Calculated properties

We ran vdW-DF2 on GdRh (Pm-3m) and found that its cell volume per atom is 22.5 Å³/atom. Measurements on it find a volume of 20.27 Å³/atom (diffraction).
When perovskite potassium zinc fluoride (No. 221) is calculated with SCAN, the C33 is 160 GPa, the C44 is 35.4 GPa and the C66 is 35.4 GPa. Experiment gives it a C44 of 38.1 GPa.